{"compound": "tetragonal AgCd2InS4", "space_group": "I-42m", "system": "at 3 gigapascals", "method": "LDA", "lowest zone-centre optic mode frequency (negative when imaginary) [cm-1]": 31.18}
{"compound": "orthorhombic Mn4Fe2Si5Ge", "space_group": "Imm2", "method": "SevenNet-0 (machine-learned potential)", "bulk modulus K [GPa]": 187}
{"compound": "monoclinic Ga3AlNSbAs2", "space_group": "Pm", "method": "PET-MAD-S 1.6 (machine-learned potential)", "G_Hill [GPa]": 40.90, "E_VRH [GPa]": 103.7, "ω_max(Γ) of the simulation cell [cm-1]": 526.2, "ΔH_mix relative to Ga3AlNAs3 (Pm) and Ga3AlNSb3 (Pm) [meV/atom]": 19.17, "ν_VRH": 0.267, "longitudinal wave speed cL in a polycrystal [km s⁻¹]": 4.949}
{"compound": "hexagonal molybdenum(IV) telluride", "space_group": "P-6m2", "method": "HSE06", "remark": "doubtful: it includes the strain energy of another functional's geometry", "formation energy [eV atom⁻¹]": -0.33, "experiment": "MoTe2 (P21/m): formation enthalpy -84 kJ/mol (powder, 298.15 K, quoted from O'Hare and Hope)"}
{"compound": "Mn2CoGa", "space_group": "F-43m", "method": "AM05", "net magnetization [μB per atom]": 1.69, "experiment": "saturation moment per atom 0.505 μB (polycrystal, SQUID magnetometry at 5 K in 5 T)"}
{"compound": "Be5STe4", "space_group": "R3m", "system": "+2% biaxial strain in the (10-10) plane", "method": "TASK", "calculated Eg [eV]": 2.60}
{"compound": "wurtzite GaP", "space_group": "P63mc", "method": "PBEsol", "mean atomic volume [Å³ per atom]": 20.1, "experiment": "GaP (F-43m): volume 20.24 Å³/atom (diffraction)"}
{"compound": "triclinic magnesium pyrovanadate", "space_group": "P-1", "method": "r²SCAN", "cell length a [Å]": 4.930, "b-axis length [Å]": 5.407, "lattice parameter c [Å]": 10.59, "crystallographic density Dx [g/cm^3]": 3.285, "average nearest-neighbor distance [Å]": 1.757, "d_min(Mg–first shell) [Å]": 1.985, "experiment": "a = 4.928, b = 5.416, c = 10.67 Å (powder X-ray diffraction, on the paper's own axes), density 3.26 g/cm³ (triclinic, from X-ray cell)"}